Calculated properties

LDA predicts that CdHg₃SeSTe₂ (Cm, monoclinic) has a mean atomic volume of 29.9 Å³/atom.
PBEsol gives ordered In$_{0.5}$Al$_{0.5}$Sb (P3m1) a mean atomic volume of 31.9 Å³/atom.
PET-OMat-S+D3(BJ) (machine-learned potential) predicts that Sb4Se3Te3 (Pm) has a mean atomic volume of 29.3 Å³/atom.
PBEsol gives Cs$_{6}$CuAgO$_{2}$ (P$\bar{6}$m2) a mean atomic volume of 37.9 Å³/atom.
PBE predicts that ordered AlP$_{0.5}$Sb$_{0.5}$ (Pmn2$_{1}$) has a mean atomic volume of 25.1 Å³/atom.
rev-vdW-DF2 gives α-MoTe$_{2}$ a mean atomic volume of 25.6 Å³/atom. When it is measured, the volume is 24.96 Å³/atom (diffraction).
PBEsol gives MgCd$_{4}$Se$_{2}$Te$_{3}$ (I$\bar{4}$m2) a mean atomic volume of 31.3 Å³/atom.
LDA predicts that In$_{2}$Ga$_{2}$MgCdO$_{8}$ (Cm) has a mean atomic volume of 12.1 Å³/atom.
PBEsol gives NbVN2 (P-6m2) a mean atomic volume of 9.4 Å³/atom.
optB86b-vdW predicts that CaCu5-type LaCu5 (P6/mmm) has a mean atomic volume of 15.6 Å³/atom.
rigid-ion Morse (force field) gives TiSn2SiO8 (C2/m) a mean atomic volume of 10.6 Å³/atom.
SevenNet-l3i5 (machine-learned potential) predicts that TiFeB$_{2}$ (Pmn2$_{1}$) (remark: not the ground state) has a mean atomic volume of 9.3 Å³/atom.